DFT results

With r2SCAN meta-GGA, we obtain for Ni8O7 (R-3m, rhombohedral) a ρ of 6.93 g/cc and an atomisation energy per atom of 4.81 eV/atom.

Calculations on Ba2Mg4Ir3 (I4/mmm, tetragonal) with r²SCAN+rVV10 yield a formation energy of -0.2 eV/atom.

With r2SCAN meta-GGA, we obtain for Sc5Zr2Ta3Os10 (R3m, rhombohedral) a formation energy of -0.6 eV/atom.

With r2SCAN meta-GGA, we obtain for Ba5AcZn2Ta4O18 (P2/m, monoclinic) a formation energy of -3.1 eV/atom.

Calculations on the (0001) facet of Rh2Ir2Cu (P-3m1, trigonal) (slab: large) with RPBE yield a ΔE_ads(H2O) at the RPBE level of -0.11 eV.

With r2SCAN meta-GGA, we obtain for A15 niobium-germanium a volume of 17 A^3/atom. Experiment gives Nb3Ge (Pm-3n) a volume of 17.25 Å³/atom (diffraction).

With r²SCAN+rVV10, we obtain for Ca3CdZnAs2S2 (P2/m, monoclinic) an elastic shear modulus of 39 GPa and a Young's modulus of elasticity of 96 GPa.

With DFT (PBEsol), we obtain for CaMg7O8 (Fm-3m, cubic) a computed band gap E_g of 4.3 eV.

With r2SCAN meta-GGA, we obtain for Y3B10Se2 (I4/mmm, tetragonal) (spin-unpolarized) a ρ of 4.51 g/cc, an atomisation energy per atom of 5.87 eV/atom and a total density of states (TDOS) at E_F of 0.352 per eV per atom.

With r2SCAN meta-GGA, we obtain for Y2Ti(AsF6)4F6 (C2/m, monoclinic) an energy relative to competing phases of 8 meV atom⁻¹.

With r2SCAN meta-GGA, we obtain for OsIr (P4/mmm) an elastic shear modulus of 272 GPa and a Young's modulus of elasticity of 667 GPa.

With r2SCAN meta-GGA, we obtain for Nb2Ru (P-3m1) a formation energy of -0.1 eV/atom.